DFT results

| formula | space group | case | theory | remark | result | lab value |
|---|---|---|---|---|---|---|
| ferroelectric lithium niobate | - | (11-20) slab, 7.6 Å film | PBE | - | valence band maximum below the vacuum level 7.25 eV | - |
| Ti3SnS8 | #164 | - | PBE+rVV10L | - | density of states within about 0.4 eV of the Fermi energy 0.208 states/eV per atom | - |
| YSc4N5 | C2/m | (100) surface, 4.7 Å film | PBE | - | nearest-neighbor distance averaged over all atoms 2.031 Å; vertical distance between the film's topmost and bottommost nuclei 3.253 Å; minimum interatomic distance 1.991 Å | - |
| delafossite PdCoO2 | - | - | PBEsol | - | ΔH_f -0.92 eV per atom | - |
| Ti4Si3Ge | #10 | titanium-site tantalum (Ta_Ti) (site 1 of 2), 6.25% Ta | PBEsol | - | lattice constant a 4.302 Å; b 3.610 Å; unit cell dimension c 7.542 Å; average bond length at the dopant site (12 nearest neighbors) 2.782 Å; ΔV/V (per-atom volumes) 0.388 % | - |
| Co2HfSi2 | I4/mmm | - | PBE | - | density of states within about 0.4 eV of the Fermi energy 0.534 states/eV per atom | - |
| zinc-blende gallium nitride | - | nitrogen-site carbon (C_N), 1 in 16 | TPSS | doubtful: it includes the strain energy of another functional's geometry | substitution energy 3.21 eV | - |
| Hg3AsSe3SI | #186 | isolated sheet, 3 layers | r2SCAN+D3(BJ) | doubtful | valence band maximum below the vacuum level 4.91 eV | - |
| W2SeTe3 | C2/m | sheet, 1 layer | HSE06@PBE | doubtful | electron affinity χ 3.02 eV | - |
| In2GaAl2P5 | #160 | - | GFN1-xTB (tight binding) | - | volume 23.5 Å3/atom | - |
| ScTaAlGaSi2 | #5 | - | SCAN | doubtful: it includes the strain energy of another functional's geometry | mixing energy relative to ScTaGa2Si2 and ScTaAl2Si2 in the C2 structure 2.324 meV/atom | - |
| WReS2Te2 | Pm | sheet, 2 layers | LDA | doubtful | work function φ 4.10 eV | - |
| Rh3IrO8 | #12 | rhodium-site indium (In_Rh) (site 1 of 2), 1 in 6 | PBE | - | density of states within about 0.4 eV of the Fermi energy 0.551 states/eV per atom | - |
| Pt4GeSi | #12 | neutral vacancy on the germanium sublattice (V_Ge), 24-atom cell | PBEsol | - | mean outward NN displacement Δr around the defect -0.088 Å; maximum host-atom displacement Δr_max 0.108 Å | - |
| Au2Ag7In2Sn | Amm2 | - | PET-MAD-S 1.6 (machine-learned potential) | - | transverse sound velocity v_t of the polycrystalline aggregate 1.247 km/s; Debye temperature (elastic) 157.2 K | - |
| ε-Au3In | - | (100) slab, 9.4 Å film | PBEsol | - | surface energy per unit area 0.89 J/m2 | - |
| beta-Si3N4 | P63/m | - | HSE06@PBE | - | calculated energy band gap 5.72 eV | Si3N4 (amorphous): band gap = 5.0 eV (approximate value) |
| Sc2GaN3 | Immm | O substituting for N (site 1 of 2), 1 in 15 | MACE-MPA-0 (machine-learned potential) | - | substitution energy -3.40 eV | - |
| HfPtSi | #216 | neutral silicon self-interstitial (Si_i), 24-atom cell, from the pure elements | PET-OMAD-S+D3(BJ) (machine-learned potential) | - | E_form 2.42 eV | - |
| YScGaN3 | P3m1 | O substituting for N (next to 3 Ga and 3 Y), under -3% of biaxial strain in the (0001) plane, 1 in 12 | PBE | - | substitution energy -2.95 eV | - |
| orthorhombic tin monosulfide | #62 | tin-site gallium (Ga_Sn), 12.5% Ga | rev-vdW-DF2 | - | lattice constant a 11.23 Å; b 3.953 Å; unit cell dimension c 4.326 Å; average bond length at the dopant site (3 nearest neighbors) 2.449 Å; ΔV/V (per-atom volumes) -2.316 % | - |
| TiS2 (titanium disulfide) | #164 | isolated sheet, 1 layer | PET-OMAD-S (machine-learned potential) | doubtful: it includes the strain energy of another functional's geometry | ΔH_f -1.34 eV per atom | - |
| Zn2SiO4 (zinc silicate) | #122 | - | PBEsol | - | lattice constant a 7.022 Å; unit cell dimension c 6.426 Å | a = 7.007, c = 6.464 Å (diffraction structure refinement) |
| monoclinic sodium hydroxide | - | (010) slab, 8.4 Å film | PBEsol | - | valence band maximum below the vacuum level 4.23 eV | - |
| Na3Li3Sb2 | #156 | (11-20) slab, 10.1 Å film | PBE | - | valence band maximum below the vacuum level 3.35 eV | - |
| ZrNi | - | (001) surface slab, about 8 Å thick, with Pt for the outermost Ni | revPBE | - | work function φ 4.07 eV | - |
| InTe (indium monotelluride) | #12 | - | PBE+D3(BJ) | doubtful: so small a gap may close between the k-points | calculated energy band gap 0.06 eV | InTe (tetragonal TlSe-type, I4/mcm): band gap = 0.4 eV (77 K, scanning tunnelling spectroscopy) |
| YInN2 | #123 | (110) slab, 7.1 Å film | PBE | - | density of states within about 0.2 eV of the Fermi energy 0.072 states/eV per atom | - |
| PbCdSeTe | #160 | - | SCAN | doubtful: it includes the strain energy of another functional's geometry | ΔH_f -0.46 eV per atom | - |
| ilmenite-type LiTaO3 | R-3 | - | vdW-DF2 | - | bulk modulus 82 GPa | LiTaO3 (trigonal, R3c): bulk modulus = 126.36 GPa (298 K, Hill average of measured adiabatic single-crystal elastic constants) |
| HfSSe | P-6m2 | Cl substituting for Se, 1 in 8 | PW91 | doubtful: it includes the strain energy of another functional's geometry | substitution energy -0.88 eV | - |
| CaV2O6 (calcium metavanadate) | #12 | (110) slab, 13.7 Å film | LDA | - | electron affinity χ 5.13 eV | - |